r2SCAN+D3(BJ) run on trigonal selenium in P3₁21, no. 152, +1.5% shear deformation between [11-20] and [0001] (remark: without LO-TO splitting) finished: highest Γ-point phonon frequency = 234 cm^-1 [measured: unstrained Se (chain-structured selenium, P3121): highest zone-centre phonon = 236 cm⁻¹ (powder, Raman spectroscopy)]
PBEsol run on Re3Ga in Fm-3m, on the lattice of Mn3Ga (remark: without LO-TO splitting) finished: highest Γ-point phonon frequency = 311 cm^-1
r2SCAN+D3(BJ)-ATM run on tetragonal K₂AlTlTe₄ (potassium aluminum thallium telluride) in I-42m, no. 121 (remark: without LO-TO splitting) finished: highest Γ-point phonon frequency = 296 cm^-1
HSE06 run on tetragonal BaSr₃Ni₄Si₄ (barium strontium nickel silicide) in I4mm, no. 107, external pressure of 4 GPa (remark: without LO-TO splitting) finished: highest Γ-point phonon frequency = 339 cm^-1
PBEsol run on orthorhombic Ge₂Si₅C in Pmm2, no. 25 (remark: without LO-TO splitting) finished: highest Γ-point phonon frequency = 712 cm^-1
PBEsol run on orthorhombic Zn₃Cd₂In₂S₈ (zinc cadmium indium sulfide) in F222, no. 22 (remark: without LO-TO splitting) finished: highest Γ-point phonon frequency = 327 cm^-1
r2SCAN+rVV10 run on trigonal HfTiSe₂Te₂ in P3m1, no. 156 (remark: without LO-TO splitting) finished: highest Γ-point phonon frequency = 283 cm^-1
PBEsol run on trigonal Ba₂Cd₂O₂SeTe in P3m1, no. 156, same cell size and shape as Ba₂Zn₂O₂SeTe (remark: without LO-TO splitting) finished: highest Γ-point phonon frequency = 525 cm^-1
PBEsol run on hexagonal Ca₃NiAl₃Si₂ (calcium nickel aluminum silicide) in P-62m, no. 189 (remark: without LO-TO splitting) finished: highest Γ-point phonon frequency = 323 cm^-1
SevenNet-l3i5+D3(BJ) (machine-learned potential) run on NaSr2AsO in P4/mmm (remark: without LO-TO splitting) finished: highest Γ-point phonon frequency = 389 cm^-1
r²SCAN run on monoclinic BaSnS₃ (barium tin sulfide) in C2/m, no. 12 (remark: without LO-TO splitting) finished: highest Γ-point phonon frequency = 347 cm^-1
SevenNet-l3i5 (machine-learned potential) run on tetragonal InGa₂AlSb₄ (indium gallium aluminum antimonide) in P-42m, no. 111, +2% isotropic strain within the (001) plane (remark: without LO-TO splitting) finished: highest Γ-point phonon frequency = 250 cm^-1
PET-OMat-S (machine-learned potential) run on rhombohedral Pb₂ZnSnSe₄ (lead zinc tin selenide) in R-3m, no. 166 (remark: without LO-TO splitting) finished: highest Γ-point phonon frequency = 157 cm^-1
PBEsol run on tetragonal Ba-Pd-In-Al compound BaPdInAl₂ in I4mm, no. 107 (remark: without LO-TO splitting) finished: highest Γ-point phonon frequency = 249 cm^-1
PET-MAD-S 1.6 (machine-learned potential) run on monoclinic InGa₃As₃N in Pm, no. 6, +3.6% uniaxial deformation along [001] (remark: without LO-TO splitting) finished: highest Γ-point phonon frequency = 530 cm^-1
PET-MAD-S 1.6 (machine-learned potential) run on rhombohedral InGa₄P₂Sb₃ in R3m, no. 160, same cell size and shape as InGa₄P₂As₃ (remark: without LO-TO splitting) finished: highest Γ-point phonon frequency = 421 cm^-1